First-principles data

compound & space group & case & functional & remark & result & observed \\
\hline
Al$_3$CdLa$_2$ & Pmm2 & - & PBEsol & - & average volume per atom 24.0 Å³/atom & - \\
BaNiSn$_3$ & I4mm & - & r2SCAN & - & net magnetization 0.00 μB/atom & - \\
Ba$_4$Cs$_2$I$_9$ & P$\bar{1}$ & - & r²SCAN+rVV10 & the magnetic order is undecided & net magnetization 0.07 μB/atom & - \\
BaBe4O5 & Fmm2 & - & r2SCAN & - & crystal density 3.71 g/cm³; E$_{hull}$ (compound itself excluded from the hull) 66 meV per atom; energy of cohesion 6.03 eV atom⁻¹ & - \\
F$_2$Ni$_9$O$_8$ & C2/m & - & r²SCAN+U & - & formation energy -1.36 eV atom⁻¹ & - \\
Ca$_5$Ni$_9$Si$_4$ & R$\bar{3}$m & - & r2SCAN & - & formation energy -0.46 eV atom⁻¹ & - \\
NiSbTh & P$\bar{6}$2m & - & r2SCAN & the magnetic order is undecided & site magnetic moment (max.) 0.12 Bohr magnetons; magnetization 0.05 T; spin polarization ratio at the Fermi energy (absolute value) 1 %; energy change from FM to the most stable non-FM ordering 2.4 meV per magnetic atom & - \\
AgCa$_3$O$_6$Ru & C2 & - & r2SCAN & - & net magnetization 0.00 μB/atom & - \\
γ-Cl$_2$Pd & - & - & HSE06+D3 & - & average volume per atom 21.5 Å³/atom & Cl2Pd (Pnnm): volume = 23.33 Å³/atom (diffraction) \\
Ni$_2$ScSn & P6$_3$/mmc & - & PBE & - & calculated energy band gap 0.00 eV & - \\
As$_3$Zr$_7$ & P6$_3$mc & spin polarisation off & PBE & - & calculated energy band gap 0.00 eV & - \\
FeNb$_2$Si$_2$ & C2/m & - & a learned potential, on a structure that the potential relaxed and DFT didn't & - & MLIP-relaxed volume (no DFT relaxation) 14.15 Å³/atom; MLFF formation energy E$_{form}$ of the MLFF-optimised structure without DFT re-optimisation -0.564 eV atom⁻¹; machine-learned force field energy above the hull of competing phases (MLFF-optimised geometry, not optimised by DFT) 37 meV per atom & - \\